Computed values

compound & space group & case & functional & remark & result & experimental value \\
\hline
Ba2Sb & I4/mmm & - & SevenNet-l3i5 (machine-learned potential) & - & volume per atom 44.2 Å3/atom & - \\
RbHgScF$_{6}$ & P312, No. 149 & +2.4% axial strain along [11$\bar{2}$0] at fixed cross-section & r2SCAN & without LO-TO splitting & highest optical phonon frequency at Γ 473 cm⁻¹ & - \\
Cd$_{4}$MnSe$_{2}$Te$_{3}$ & Imm2, No. 44 & - & BEEF-vdW & not the ground state & net spin moment 0.50 μB/atom & - \\
Rb$_{3}$LaBr$_{6}$ & C2/m, No. 12 & - & SevenNet-0 (machine-learned potential) & without LO-TO splitting & highest optical phonon frequency at Γ 148 cm⁻¹ & - \\
RhCo$_{7}$ & Fm$\bar{3}$m, No. 225 & - & r2SCAN & - & density 9.385 g/cc; mean nearest-neighbor separation 2.526 Å; cell length a 7.145 Å; Co-site bond length averaged over the 12 nearest neighbours 2.526 Å & - \\
MnNb2O6 & C2/m & - & MS2 & - & net spin moment 0.56 μB/atom & - \\
BaSc$_{2}$Te$_{4}$ & Cccm, No. 66 & - & LDA & doubtful: it includes the strain energy of another functional's geometry & E$_{form}$ -1.18 eV per atom & - \\
Pb$_{2}$Sn$_{2}$MgTe$_{5}$ & R3m, No. 160 & - & LDA & doubtful: it includes the strain energy of another functional's geometry & E$_{form}$ -0.39 eV per atom & - \\
SrMg$_{2}$N$_{2}$ & P$\bar{3}$m1, No. 164 & uniaxial strain ε = +0.75% along [1$\bar{1}$00] & r2SCAN & - & ⟨ε$_{⊥}$⟩ -0.160 % & - \\
In$_{3}$GaO$_{6}$ & R3, No. 146 & - & r2SCAN & - & volume per atom 11.9 Å3/atom & - \\
Ga2AlP2As & Imm2 & +3% biaxial strain in the (010) plane, other dimensions held & LDA & - & computed lowest direct bandgap 1.029 eV & - \\
ZnHgO2 & C2/c & -4.5% biaxial strain in the (001) plane & r2SCAN & without LO-TO splitting & highest optical phonon frequency at Γ 628 cm⁻¹ & - \\
GeSi$_{4}$C$_{5}$ & I$\bar{4}$m2, No. 119 & - & r2SCAN & - & harmonic mean of the directional hole effective masses 0.462 m₀ & - \\
rhombohedral perovskite BiAlO$_{3}$ & - & - & PBEsol & - & G$_{VRH}$ 81.96 GPa; isotropic Young's modulus in the Voigt–Reuss–Hill (VRH) scheme 206.1 GPa; C11 308.6 GPa; C12 121.9 GPa; C13 52.46 GPa & - \\
L21 MnCo$_{2}$Sb & - & - & PBEsol+DMFT & - & maximum PM-phase persistent d-shell moment 3.599 Bohr magnetons; largest instantaneous d-electron local moment 3.734 Bohr magnetons & - \\
Cd$_{2}$Sn$_{2}$As$_{2}$BiSb & C2, No. 5 & uniaxial strain ε = -1.2% along [100] & PBEsol & - & computed bandgap energy 0.00 eV & - \\
KCd$_{2}$InSe$_{4}$ & I$\bar{4}$2m, No. 121 & (001) in-plane biaxial strain of +3% & WC & doubtful: it relaxed to a cell whose proportions differ from the given one's by over 8% & volume per atom 28.9 Å3/atom & - \\
Bi$_{3}$S$_{3}$O$_{2}$ & I4/mmm, No. 139 & - & r2SCAN+D4 & - & volume per atom 20.6 Å3/atom & volume 20.31 Å³/atom (diffraction) \\
MoRuIrO$_{6}$ & P3m1, No. 156 & (0001) plane strained biaxially by +1%, remaining dimensions unchanged & PBEsol & without LO-TO splitting & highest optical phonon frequency at Γ 589 cm⁻¹ & - \\
RaCd$_{2}$P$_{2}$ & P$\bar{3}$m1, No. 164 & - & HSE06 & - & computed lowest direct bandgap 1.202 eV; harmonic mean of the directional hole effective masses 0.195 m₀ & - \\
Al$_{8}$Si & I4/mmm, No. 139 & - & LDA & - & density of electronic states g(E) within roughly 0.2 eV on either side of the Fermi level 0.406 states/eV per atom & - \\
Na2LiO3 & Cm & - & r2SCAN+D3(BJ) & - & mean electronic dielectric constant ε$_{∞}$ 2.393; isotropically averaged refractive index n(λ → ∞) 1.547 & - \\
Sr$_{4}$SeS$_{5}$ & Cm, No. 8 & - & r2SCAN & - & density 3.715 g/cc; mean nearest-neighbor separation 2.680 Å; cell length a 8.683 Å; b-axis length 7.871 Å; cell parameter along the c axis 7.715 Å; β (conventional cell) 90.93 ° & - \\
AlB$_{2}$N$_{3}$ & Imm2, No. 44 & uniaxial strain ε = -1.5% along [010] & PET-OMAD-S (machine-learned potential) & - & E(ε) − E(0) 2.843 meV per atom; uniaxial stress (+ tensile, − compressive) -8.536 GPa & - \\
TiRuIrIn & F-43m & - & mBEEF & - & E$_{form}$ -0.61 eV per atom & - \\
Ru$_{2}$AgCu$_{3}$ & Amm2, No. 38 & external pressure of 6 GPa & PBEsol & without LO-TO splitting & highest optical phonon frequency at Γ 255 cm⁻¹ & - \\
CdZn$_{3}$W$_{4}$O$_{16}$ & P2, No. 3 & (100) in-plane biaxial strain of +2% & r2SCAN & - & cell length a 6.708 Å; b-axis length 5.899 Å; cell parameter along the c axis 7.064 Å; density 7.728 g/cc; mean nearest-neighbor separation 1.875 Å; shortest O–X distance (X in the first shell) 1.781 Å & - \\
TaRu5Si4 & P4/mmm & +1.5% biaxial strain in the (110) plane & HSE06 & - & computed bandgap energy 0.00 eV & - \\
CsRb2ScP2O8 & P-3m1 & - & r2SCAN+D3(BJ)-ATM & - & E$_{form}$ -2.81 eV per atom & - \\
NaLaRuH$_{6}$ & F$\bar{4}$3m, No. 216 & +6.75% shear, axes [001] and [110] & PBEsol & - & lowest ω$_{opt}$(Γ) (< 0 if imaginary) 148.3 cm⁻¹; mean electronic dielectric constant ε$_{∞}$ 5.572; isotropically averaged refractive index n(λ → ∞) 2.361 & - \\
NaLiSrSiO$_{4}$ & I$\bar{4}$, No. 82 & (001) plane strained biaxially by -3%, remaining dimensions unchanged & evGW0@r2SCAN & - & computed bandgap energy 8.01 eV & - \\
wolframite-type nickel(II) molybdate & P2/c, No. 13 & (010) in-plane biaxial strain of -1% & HSE12s & not the ground state & computed bandgap energy 3.80 eV & unstrained NiMoO4 (P2/c): band gap 1.7 eV (polycrystal, 295 K, optical reflectance edge) \\